Computed values

r²SCAN run on tetragonal Na2HgGeSe4 (space group I-42m) finished: energy of formation = -0.72 eV/atom
r²SCAN run on K2SrCd2O4 (space group C2/m) finished: energy of formation = -1.67 eV/atom
r²SCAN run on rhombohedral Ti3Nb3Sn2 (space group R32) finished: energy of formation = -0.28 eV/atom
GGA-PBEsol run on Zr2AlN MAX phase finished: energy of formation = -1.20 eV/atom
r²SCAN run on orthorhombic U3Co2Si7 (space group Cmmm) finished: energy of formation = -0.51 eV/atom
r²SCAN run on cubic BaSrO2 (space group Fd-3m) finished: energy of formation = -2.85 eV/atom
r²SCAN run on YCo3Ni2 (space group P6/mmm) finished: energy of formation = -0.14 eV/atom
r²SCAN run on Li2BaGa2Ge2 (space group R-3m) finished: energy of formation = -0.52 eV/atom
r²SCAN run on tetragonal YFe4Al8 (space group I4/mmm) finished: energy of formation = -0.38 eV/atom
r²SCAN run on orthorhombic ZrMnB4 (space group Pbam) finished: energy of formation = -0.70 eV/atom
r2SCAN+U+rVV10 run on orthorhombic Ba2Cu2O5 (space group Pna21) finished: energy of formation = -1.73 eV/atom
HSE run on hexagonal Zn2Mn3O8 (space group P63mc) finished: energy of formation = -1.63 eV/atom
r²SCAN run on orthorhombic calcium yttrium aluminate (CaYAlO4) (space group Aem2) finished: energy of formation = -3.50 eV/atom
r²SCAN run on CrB-type yttrium monosilicide (space group Cmcm) finished: energy of formation = -0.90 eV/atom; vs expt.: formation enthalpy -0.698 eV/atom (298 K)
r²SCAN run on trigonal SrBi2O6 (space group P-31m) finished: energy of formation = -1.49 eV/atom
r²SCAN run on CdO (space group Fm-3m) finished: energy of formation = -1.26 eV/atom; vs expt.: formation enthalpy -258.4 kJ/mol, or -1.339 eV/atom (298 K, Kubaschewski thermochemical tables)
r²SCAN run on triclinic AgVCl5 (space group P-1) finished: energy of formation = -1.18 eV/atom
r2SCAN+D4 run on orthorhombic MoBr2Cl2 (space group Immm) finished: energy of formation = -0.88 eV/atom
r²SCAN run on FeAl (space group Pm-3m), no spin finished: energy of formation = -0.07 eV/atom; vs expt.: FeAl (B2, Pm-3m): formation enthalpy -50 kJ/mol
r²SCAN run on orthorhombic RhPSe (space group Pbca) finished: energy of formation = -0.75 eV/atom
r²SCAN run on tetragonal SrReO4 (space group I41/a) finished: energy of formation = -2.37 eV/atom
r²SCAN run on tetragonal BaBe2P2 (space group I4/mmm) finished: energy of formation = -0.86 eV/atom
r²SCAN run on Pr2Sm3Sn4 (space group P21/c) finished: energy of formation = -0.92 eV/atom
r²SCAN run on orthorhombic Hf2ZrSi2 (space group Pmc21) finished: energy of formation = -0.88 eV/atom